First-principles data

Calculations on ordered Cs₀.₂₅K₀.₅Li₀.₂₅Se (#68) with r2SCAN meta-GGA yield a volume of 35.2 Å³ per atom. Calculations on LaPtSb (#186) with DFT (PBE) yield a volume of 27.9 Å³ per atom. Measurements on CoO2 (Cm) find a volume of 10.12 Å³/atom (diffraction). With r2SCAN meta-GGA, we obtain for CoO₂ (#62) a volume of 9.2 Å³ per atom. With r2SCAN meta-GGA, we obtain for Na6VH8 (Fm-3m) a volume of 13.5 Å³ per atom. Calculations on K2NaSc3Zr2O10 (Cm) with r2SCAN+rVV10 yield a volume of 14.9 Å³ per atom. With r2SCAN+rVV10, we obtain for LiRhF₄ (#12) a volume of 10.9 Å³ per atom. With r2SCAN meta-GGA, we obtain for Li₃MgOsO₅ (#15) a volume of 9.0 Å³ per atom. Calculations on PtCu3 (Pm-3m) with r2SCAN meta-GGA yield a volume of 12.5 Å³ per atom. Calculations on U₂PtC₂ (#139) with r2SCAN meta-GGA yield a volume of 15.9 Å³ per atom. With r2SCAN meta-GGA, we obtain for Rb₂AlF₅ (#123) a volume of 18.0 Å³ per atom. With r2SCAN meta-GGA, we obtain for Zr₃CoZn₂ (#123) a volume of 17.8 Å³ per atom. With r2SCAN+U, we obtain for Cs₃Co₂O₅ (#12) a volume of 20.8 Å³ per atom. Calculations on Sc₈Mg₅Al₇ (#166) with DFT (PBE) yield a volume of 20.3 Å³ per atom. Experiment gives LiAlO2 (P41212) a volume of 10.52 Å³/atom (diffraction). Calculations on LiAlO₂ (#141) with r2SCAN meta-GGA yield a volume of 7.8 Å³ per atom. With HSEsol, we obtain for Cs2LiScP2 (Ibam) a volume of 28.5 Å³ per atom. Calculations on PbV₃O₆(PO₄) (#1) with r2SCAN+U yield a volume of 14.7 Å³ per atom. Calculations on YAu₆In (#123) with DFT (PBE) yield a volume of 19.6 Å³ per atom. As measured, Sr2Pb (Pnma) has a volume of 38.47 Å³/atom (diffraction). With DFT (PBE), we obtain for Sr2Pb (Pnma) a volume of 39.8 Å³ per atom. Calculations on CoF₄ (#66) with r2SCAN+U yield a volume of 14.1 Å³ per atom. Calculations on FeScO3 (P63/mmc) with r2SCAN+U yield a volume of 11.3 Å³ per atom. Experiment gives Pb5As3O9Cl (P63/m) a volume of 18.03 Å³/atom (298 K, diffraction). Calculations on Pb₅As₃O₉Cl (#176) with r2SCAN+rVV10 yield a volume of 17.9 Å³ per atom. With r2SCAN meta-GGA, we obtain for Li₃Ni₂Ga₃O₈ (#166) a volume of 8.8 Å³ per atom. Experiment gives InP3 (R-3m) a volume of 19.79 Å³/atom (diffraction). Calculations on InP3 (R-3m) with r2SCAN meta-GGA yield a volume of 20.4 Å³ per atom. Calculations on CdZrF6 (R-3) with r2SCAN+U yield a volume of 17.4 Å³ per atom.